r2SCAN meta-GGA run on Eu2Pd3AuGe4 (P-4m2) finished: formation energy = -0.71 eV per atom
the RPA on formation and cohesion (on r²SCAN's orbitals) run on FeAlO3 (R3c) finished: formation energy by the RPA = -2.51 eV per atom, cohesive energy by the RPA = 5.48 eV per atom
r²SCAN+rVV10 run on Ga4SnSb2Te (I-4) finished: net magnetic moment = 0.00 μB per atom
r2SCAN meta-GGA run on YPd2O4 (I41/a) finished: density = 7.35 g/cm³, energy above competing phases = -20 meV/atom, cohesive energy = 5.19 eV/atom, states at Fermi level = 0.34 per eV per atom
r²SCAN+DMFT at 600 K with a fixed double counting, paramagnetic run on Sc5ZrCo4 (Cm), double counting: fixed, bands: r2scan, kelvin: 600 finished: paramagnet's gap by DMFT = 0.0 eV, mass enhancement by DMFT = 1.20, electronic heat capacity coefficient γ by DMFT, per formula unit = 27.5 mJ/(mol K²), paramagnet's largest lasting local moment along one axis by DMFT = 0.16 μB, largest instantaneous local moment along one axis by DMFT = 1.37 μB
r2SCAN meta-GGA run on Li(NH3)BH4 (Pnma) finished: electronic permittivity by r2SCAN = 2.22
HSE06 hybrid DFT run on Ca3La(CN2)2F5 (Cm) finished: net magnetic moment = 0.00 μB per atom
r2SCAN meta-GGA run on YRuO3 (Pnma), (201) surface (remark: may be polar) finished: surface energy = 1.63 J/m²
derived from G0W0 from HSE06 run on BaMo2TeO9 (P21) finished: widening of HSE06's gap by G0W0 = 1.04 eV
r²SCAN+rVV10 run on rocksalt SnTe finished: shear modulus = 32 GPa, Young's modulus = 78 GPa [expt.: shear modulus 20.8 GPa (isotropic average of measured elastic constants), Young's modulus 51.2 GPa (ultrasonic pulse echo)]
r2SCAN meta-GGA run on Li2LaZn2Si2 (R-3m) finished: formation energy = -0.52 eV per atom
r2SCAN meta-GGA run on Sc3Ir4Zn (Im-3m) finished: density = 12.81 g/cm³, energy above competing phases = 14 meV/atom, cohesive energy = 6.16 eV/atom, states at Fermi level = 0.32 per eV per atom
HSE06+D3 run on tavorite LiV(PO4)F finished: calculated band gap = 3.08 eV
r²SCAN+U run on Sr2CuO3 (Immm) finished: volume = 14.5 Å³ per atom [expt.: volume 14.54 Å³/atom (diffraction)]
r2SCAN meta-GGA run on YCu4Al8 (I4/mmm) finished: formation energy = -0.34 eV per atom
HSE06 hybrid DFT run on Ba2Zr7O16 (R-3) finished: calculated band gap = 5.43 eV